{"compound": "CaMg5Sn6", "system": "film with its surfaces parallel to the (010) planes, ~14 Å thick ({110} of the parent tetragonal lattice), outermost Mg replaced by Zn", "method": "DFT (PBEsol)", "remark": "doubtful", "density of states N(E) averaged over approximately EF ± 0.2 eV [states/eV per atom]": 0.420}
{"compound": "rutile TiO2", "space_group": "P42/mnm", "method": "PBE0", "arithmetic mean of the Voigt and Reuss shear moduli [GPa]": 127.1, "Hill Young's modulus EH [GPa]": 324.6, "second-order elastic constant C11 [GPa]": 303.9, "second-order elastic constant C12 [GPa]": 196.4, "second-order elastic constant C13 [GPa]": 173.2, "second-order elastic constant C33 [GPa]": 543.1, "measured": "shear modulus 111.6 GPa (Hill average of measured elastic constants), Young's modulus 284.2 GPa (rutile, polycrystal, 298 K), C11 273 GPa (rutile, single crystal, 293 K), C12 177.96 GPa (rutile, single crystal, 298 K), C13 149 GPa (rutile, single crystal, 293 K), C33 484 GPa (rutile, single crystal, 293 K)"}
{"compound": "SrPt2CuGa", "space_group": "I-4m2", "method": "DFT (r2SCAN)", "a-axis lattice constant [angstrom]": 4.213, "lattice parameter c [angstrom]": 10.91, "mass per unit volume [g/cm^3]": 10.48, "mean nearest-neighbor separation [angstrom]": 2.681, "minimum distance between any two atoms [angstrom]": 2.537}
{"compound": "LaVO4", "space_group": "P21/c", "system": "Gd substituting for V, 1 in 4", "method": "DFT (PBEsol)", "substitutional energy [eV]": 3.7}